DFT results

crystal  symmetry  case  method  result  measured
CdPb2Se2Te (11-20) surface  #164  8.6 Å slab  hybrid DFT (HSE06)  calculated smallest direct gap 2.127 eV  -
As2Ge  #55  -  HSE06+D3(BJ)  calculated smallest direct gap 1.290 eV; hole mass (harmonic mean over directions) 0.411 m_e  band gap 1.06 eV